Formula	Space group	Case	Functional	Remark	net magnetization [Bohr magnetons per atom]	experiment
Mn2Zn2N	P4/mmm	-	DFT-LDA	doubtful	0.79	-
Cr3Hf2Ta3C8	P2/m	-	r2SCAN meta-GGA	-	0.42	-
Gd2Ag2In	P4/mbm	-	DFT (PBEsol)	-	2.91	-
B20 MnGe	-	ε_[001] = +1.5%, uniaxial	r2SCAN meta-GGA	-	1.13	unstrained MnGe (cubic B20 (FeSi type), P213): saturation moment per atom 1 μB (ceramic, high-field magnetisation)
CrPd2Ag	P4/mmm	under an applied pressure of 4 GPa	PBEsol+SOC	-	0.84	-
MnZn6Ga6	C2/m	-	DFT (PBEsol)	-	0.17	-
Fe2CoNi	I4/mmm	-	WC	-	1.69	-
Mn4NiAl5	P4/mmm	+2% biaxial strain in the (100) plane, other dimensions held	r2SCAN meta-GGA	-	1.12	unstrained Ni0.2Mn0.8Al (alloy, Pm-3m): saturation moment per atom 0.62 μB (4 K, vibrating sample magnetometry)
RbCuMnTe2	I-4m2	ε_[001] = -2.4%, uniaxial	HSE12s	-	1.00	-
Mn5Co6In	Cmmm	-	DFT (PBEsol)	-	1.67	-
MnPt4Cu3	Pmmm	-	DFT-LDA	-	0.49	-
FeCo5Ga4	P4/mmm	-	mTASK	-	0.63	-